Simulation summary

With HSE, we obtain for CrSn2 (#180) a highest spin moment of any atom of 3.985 μ_B.
With rMS-RPBEl, we obtain for Zr2IClBr4 (Cm) (Cm order with 67% unlike pairs) (remark: doubtful: it includes the strain energy of another functional's geometry) a formation energy of -1.37 eV per atom.
Calculations on CdZnSSe (#160) with PBE0 yield a calculated Eg of 2.45 eV. Measurements on Cd0.5Zn0.5S0.5Se0.5 (wurtzite, P63mc) find a band gap of 2.45 eV (film, 300 K, optical transmission).
With rSCAN, we obtain for TaMoCo4 (#164) a density of electronic states g(E) within roughly 0.4 eV on either side of the Fermi level of 1.161 states/eV per atom, a spin polarisation in the vicinity of the Fermi level of -26.52 % and a highest spin moment of any atom of 1.783 μ_B.
With r²SCAN, we obtain for ordered V2Al0.5Ga0.5 (#65) a density of electronic states g(E) within roughly 0.2 eV on either side of the Fermi level of 0.842 states/eV per atom.
Calculations on CuBi2S3F (#11) with PBEsol+D3 yield an atomic volume of 19.0 A^3/atom.
Calculations on C2As2F12N2Te4 (#14) (at 4 GPa) with HSE06+D3(BJ) yield a min. optical phonon freq. at Γ (imag. as negative) of 24.53 cm^-1.
With GGA-PBEsol, we obtain for Ag3AuHg2O8 (P-1) a CBM effective mass of 1.23 m_0.
With HSE, we obtain for BaRh3Zn2 (#191) (-3.6% biaxial strain in the (0001) plane) an energy relative to the unstrained structure of 30.41 meV/atom and an avg. in-plane stress (+ = tension) of -8.100 GPa.
Calculations on Ta4Au (#87) with LDA yield a density of electronic states g(E) within roughly 0.2 eV on either side of the Fermi level of 0.862 states/eV per atom.
With SCAN+rVV10, we obtain for Be2Si2P3Sb (#5) a CBM effective mass of 0.28 m_0.
With LDA (VWN), we obtain for Sc2TiCu (#123) a density of electronic states g(E) within roughly 0.2 eV on either side of the Fermi level of 1.178 states/eV per atom and an average electron speed at the Fermi level of 2.397 10⁵ m/s.
With r²SCAN+D3(BJ), we obtain for Sc2AlInS6 (#8) a CBM effective mass of 0.56 m_0.
With LDA+U, we obtain for KWOsO6 (P312) a net magnetization of 0.26 Bohr magnetons per atom.
Calculations on BaCuCrAs2 (#119) (spins parallel) with AM05 yield a density of electronic states g(E) within roughly 0.4 eV on either side of the Fermi level of 0.490 states/eV per atom, a spin polarisation in the vicinity of the Fermi level of 71.82 % and a highest spin moment of any atom of 2.612 μ_B.
With r²SCAN, we obtain for ordered Sn0.5Ge0.4375Si0.0625 (#156) (+0.5% biaxial strain in the (11-20) plane) an atomic volume of 28.9 A^3/atom.
With HSE06+D3, we obtain for carbon disulfide (CS2) (#64) (-0.8% biaxial strain in the (001) plane) a calculated Eg of 4.27 eV.
With HSE, we obtain for BaAu2Ge (#194) (on the lattice of BaNi2Ge) a calculated Eg of 0.00 eV.
With HSE, we obtain for K2PbCl4 (C2/m) (+0.8% biaxial strain in the (001) plane) a maximum distance from Cl to its first-shell neighbors of 3.309 Å and an out-of-plane strain normal to (001) of -0.573 %.
With GGA-PBEsol, we obtain for VMo8 (I4/mmm) an atomic volume of 15.1 A^3/atom.
With evGW0@r²SCAN, we obtain for Sc2Y2GaN5 (#166) a calculated minimum direct band gap of 1.848 eV.
Calculations on triiron boride (Fe3B) (#121) (-1.5% biaxial strain in the (001) plane) with PET-OMat-S (machine-learned potential) yield an atomic volume of 9.4 A^3/atom.
Calculations on Pd2CuIn (#123) with r²SCAN yield a θD from elastic constants of 311.7 K.
With GW (G0W0@r²SCAN), we obtain for MgBePbSiAs4 (#5) a calculated minimum direct band gap of 0.728 eV.